Calculated properties

crystal & symmetry & system & measured & functional & result \\
\hline
HfPd$_{2}$Cu & P4/mmm & - & - & r²SCAN & crystal density 12.29 g cm⁻³; average nearest-neighbor distance 2.777 Å; cell parameter a 3.988 Å; c-axis lattice parameter 3.866 Å; average nearest-neighbor distance around Pd (CN = 12) 2.791 Å \\
Sr2Y2CuAgSeSTe4 & Amm2 & 1 + 1 superlattice & - & r²SCAN & crystal density 5.687 g cm⁻³; average nearest-neighbor distance 2.750 Å; cell parameter a 10.71 Å; unit cell dimension b 4.322 Å; c-axis lattice parameter 14.46 Å; average nearest-neighbor distance around Cu (CN = 4) 2.582 Å \\
Li$_{4}$ReWS$_{6}$ & R32 & 2 + 2 superlattice & - & r²SCAN & crystal density 5.451 g cm⁻³; average nearest-neighbor distance 2.422 Å; cell parameter a 6.059 Å; c-axis lattice parameter 33.93 Å; average nearest-neighbor distance around Re (CN = 6) 2.423 Å; average nearest-neighbor distance around W (CN = 6) 2.430 Å \\
NiAgIn$_{4}$ & P4/mbm & 2 + 2 superlattice & - & r²SCAN & crystal density 8.498 g cm⁻³; average nearest-neighbor distance 2.775 Å; cell parameter a 6.616 Å; c-axis lattice parameter 11.18 Å; average nearest-neighbor distance around Ag (CN = 10) 2.905 Å; average nearest-neighbor distance around Ni (CN = 10) 2.764 Å \\
ordered Hf$_{2}$CTe$_{0.5}$Se$_{0.5}$ & R3m & 2 + 2 superlattice & - & r²SCAN & crystal density 11.77 g cm⁻³; average nearest-neighbor distance 2.441 Å; cell parameter a 3.459 Å; c-axis lattice parameter 77.18 Å; average nearest-neighbor distance around Se (CN = 6) 2.775 Å; average nearest-neighbor distance around Te (CN = 6) 2.930 Å \\
ordered Hf$_{0.5}$Zr$_{0.5}$Te$_{0.5}$Se$_{0.5}$ & Pm & 1 + 1 superlattice & - & r²SCAN & crystal density 8.790 g cm⁻³; average nearest-neighbor distance 2.779 Å; cell parameter a 6.801 Å; unit cell dimension b 3.652 Å; c-axis lattice parameter 7.246 Å; angle between the a and c axes of the conventional cell 90.39 ° \\
Cr$_{2}$Ir$_{2}$CoNi & Pm & 1 + 1 superlattice & - & r²SCAN & crystal density 14.06 g cm⁻³; average nearest-neighbor distance 2.504 Å; cell parameter a 4.453 Å; unit cell dimension b 4.130 Å; c-axis lattice parameter 4.479 Å; angle between the a and c axes of the conventional cell 119.7 ° \\
Sr$_{2}$CeZrN$_{4}$ & P2/c & 2 + 2 superlattice & - & HSE06 & crystal density 6.141 g cm⁻³; average nearest-neighbor distance 2.361 Å; cell parameter a 6.268 Å; unit cell dimension b 6.981 Å; c-axis lattice parameter 6.039 Å; angle between the a and c axes of the conventional cell 108.8 ° \\
Au$_{4}$In$_{4}$BiSb & P$\bar{3}$m1 & 1 + 1 superlattice & - & r²SCAN & crystal density 10.66 g cm⁻³; average nearest-neighbor distance 2.825 Å; cell parameter a 4.523 Å; c-axis lattice parameter 13.87 Å; average nearest-neighbor distance around Sb (CN = 6) 2.991 Å; average nearest-neighbor distance around Bi (CN = 6) 3.082 Å \\
Ti$_{2}$Al$_{3}$Pt$_{3}$ & R$\bar{3}$m & 1 + 1 superlattice & - & r²SCAN & crystal density 10.48 g cm⁻³; average nearest-neighbor distance 2.738 Å; cell parameter a 5.623 Å; c-axis lattice parameter 13.23 Å; average nearest-neighbor distance around Al (CN = 12) 2.775 Å; average nearest-neighbor distance around Pt (CN = 12) 2.775 Å \\
In$_{2}$Au$_{4}$BiSb & Amm2 & 2 + 2 superlattice & - & r²SCAN & crystal density 12.48 g cm⁻³; average nearest-neighbor distance 2.835 Å; cell parameter a 16.80 Å; unit cell dimension b 3.965 Å; c-axis lattice parameter 10.78 Å; average nearest-neighbor distance around Sb (CN = 5) 2.856 Å \\
NbMo$_{4}$ & I4/m & - & - & r²SCAN & crystal density 9.838 g cm⁻³; average nearest-neighbor distance 2.741 Å; cell parameter a 7.113 Å; c-axis lattice parameter 3.181 Å; average nearest-neighbor distance around Nb (CN = 8) 2.772 Å \\
LaRu$_{2}$AsSi & I4mm & - & - & r²SCAN & crystal density 8.106 g cm⁻³; average nearest-neighbor distance 2.565 Å; cell parameter a 4.223 Å; c-axis lattice parameter 10.20 Å; average nearest-neighbor distance around Ru (CN = 4) 2.408 Å \\
HfTi2AlN & Cmcm & - & - & r²SCAN & crystal density 7.098 g cm⁻³; average nearest-neighbor distance 2.255 Å; cell parameter a 3.127 Å; unit cell dimension b 10.78 Å; c-axis lattice parameter 8.753 Å; average nearest-neighbor distance around Ti (CN = 2) 2.092 Å \\
Ti$_{2}$Cu$_{5}$Ni$_{5}$ & Pmma & 2 + 2 superlattice & - & r²SCAN & crystal density 8.408 g cm⁻³; average nearest-neighbor distance 2.463 Å; cell parameter a 10.74 Å; unit cell dimension b 3.641 Å; c-axis lattice parameter 7.139 Å; average nearest-neighbor distance around Ni (CN = 12) 2.523 Å \\
cubic perovskite barium zirconium oxide & - & - & density = 6.26 g/cm³ (cubic, theoretical density), a = 4.185 Å (cubic) & HSE06 & crystal density 6.229 g cm⁻³; average nearest-neighbor distance 2.270 Å; cell parameter a 4.193 Å; average nearest-neighbor distance around Zr (CN = 6) 2.097 Å \\
W$_{2}$Rh$_{4}$CuNi & P4/nmm & 2 + 2 superlattice & - & r²SCAN & crystal density 13.79 g cm⁻³; average nearest-neighbor distance 2.654 Å; cell parameter a 3.854 Å; c-axis lattice parameter 14.61 Å; average nearest-neighbor distance around Cu (CN = 12) 2.679 Å; average nearest-neighbor distance around Ni (CN = 12) 2.678 Å \\
CoNi$_{3}$Se$_{2}$S$_{2}$ & P$\bar{4}$2m & 2 + 2 superlattice & - & PBEsol & crystal density 5.682 g cm⁻³; average nearest-neighbor distance 2.223 Å; cell parameter a 5.100 Å; c-axis lattice parameter 10.27 Å; average nearest-neighbor distance around Se (CN = 4) 2.290 Å; average nearest-neighbor distance around S (CN = 4) 2.184 Å \\
AuCuAgS2 & P4/mmm & 1 + 1 superlattice & - & PBEsol & crystal density 7.938 g cm⁻³; average nearest-neighbor distance 2.373 Å; cell parameter a 3.465 Å; c-axis lattice parameter 15.07 Å; average nearest-neighbor distance around Ag (CN = 4) 2.454 Å; average nearest-neighbor distance around Cu (CN = 4) 2.451 Å \\
cesium bromodichloride & R$\bar{3}$m & - & - & HSE06 & crystal density 3.342 g cm⁻³; average nearest-neighbor distance 2.687 Å; cell parameter a 6.389 Å; c-axis lattice parameter 11.96 Å; average nearest-neighbor distance around Cs (CN = 8) 3.681 Å \\
La4Zn2Al & R-3m & - & - & r²SCAN & crystal density 5.848 g cm⁻³; average nearest-neighbor distance 3.162 Å; cell parameter a 5.253 Å; c-axis lattice parameter 25.42 Å; average nearest-neighbor distance around La (CN = 7) 3.284 Å \\
ordered Mo$_{0.5}$W$_{0.5}$O$_{3}$ & P3 & 2 + 2 superlattice & - & HSE06 & crystal density 6.406 g cm⁻³; average nearest-neighbor distance 1.769 Å; cell parameter a 4.940 Å; c-axis lattice parameter 9.219 Å; average nearest-neighbor distance around Mo (CN = 3) 1.759 Å \\
LaYMgGa & P4mm & - & - & r²SCAN & crystal density 4.950 g cm⁻³; average nearest-neighbor distance 3.180 Å; cell parameter a 3.740 Å; c-axis lattice parameter 7.721 Å; average nearest-neighbor distance around Ga (CN = 13) 3.380 Å \\
ordered K$_{0.5}$Na$_{0.5}$InAs & P2$_{1}$/m & 2 + 2 superlattice & - & HSE06 & crystal density 4.189 g cm⁻³; average nearest-neighbor distance 2.871 Å; cell parameter a 7.749 Å; unit cell dimension b 4.291 Å; c-axis lattice parameter 10.71 Å; angle between the a and c axes of the conventional cell 100.7 ° \\
ordered InSe$_{0.5}$S$_{0.5}$ & P4/mmm & 1 + 1 superlattice & - & r²SCAN & crystal density 5.940 g cm⁻³; average nearest-neighbor distance 2.874 Å; cell parameter a 4.065 Å; c-axis lattice parameter 5.763 Å; average nearest-neighbor distance around Se (CN = 6) 2.877 Å; average nearest-neighbor distance around S (CN = 6) 2.877 Å \\
In2AlGaSe6 & R3m & 1 + 1 superlattice & - & r²SCAN+D3(BJ) & crystal density 5.231 g cm⁻³; average nearest-neighbor distance 2.488 Å; cell parameter a 3.917 Å; c-axis lattice parameter 57.34 Å; average nearest-neighbor distance around Ga (CN = 4) 2.452 Å; average nearest-neighbor distance around Al (CN = 4) 2.431 Å \\
rock-salt zinc monoxide & Fm$\bar{3}$m & - & density = 6.91 g/cm³ (rock salt), a = 4.275 Å (rocksalt, high-pressure phase, X-ray diffraction) & PBEsol & crystal density 6.964 g cm⁻³; average nearest-neighbor distance 2.133 Å; cell parameter a 4.266 Å; average nearest-neighbor distance around Zn (CN = 6) 2.133 Å \\
HfIrSi & Pnma & - & a = 6.523, b = 3.912, c = 7.353 Å (polycrystal, powder X-ray diffraction, on the paper's own axes) & r²SCAN & crystal density 14.07 g cm⁻³; average nearest-neighbor distance 2.551 Å; cell parameter a 6.482 Å; unit cell dimension b 3.938 Å; c-axis lattice parameter 7.375 Å; average nearest-neighbor distance around Ir (CN = 12) 2.799 Å \\
Ti$_{2}$Ta$_{2}$Ru$_{2}$Co$_{3}$Ni$_{3}$ & R3m & 2 + 2 superlattice & - & r²SCAN & crystal density 10.77 g cm⁻³; average nearest-neighbor distance 2.502 Å; cell parameter a 4.716 Å; c-axis lattice parameter 48.62 Å; average nearest-neighbor distance around Co (CN = 6) 2.380 Å; average nearest-neighbor distance around Ni (CN = 6) 2.391 Å \\
MgAuB$_{4}$ & P6/mmm & 1 + 1 superlattice & - & r²SCAN & crystal density 7.351 g cm⁻³; average nearest-neighbor distance 2.033 Å; cell parameter a 3.077 Å; average nearest-neighbor distance around Mg (CN = 12) 2.447 Å \\
Hf$_{3}$Zr$_{3}$CN & P312 & 2 + 2 superlattice & - & r²SCAN & crystal density 9.530 g cm⁻³; average nearest-neighbor distance 2.256 Å; cell parameter a 5.649 Å; c-axis lattice parameter 10.53 Å; average nearest-neighbor distance around Hf (CN = 2) 2.245 Å; average nearest-neighbor distance around Zr (CN = 2) 2.287 Å \\
Ga$_{2}$BiSb & P$\bar{4}$m2 & 4 + 4 superlattice & - & r²SCAN & crystal density 6.417 g cm⁻³; average nearest-neighbor distance 2.699 Å; cell parameter a 4.419 Å; c-axis lattice parameter 24.92 Å; average nearest-neighbor distance around Sb (CN = 4) 2.675 Å; average nearest-neighbor distance around Bi (CN = 4) 2.732 Å \\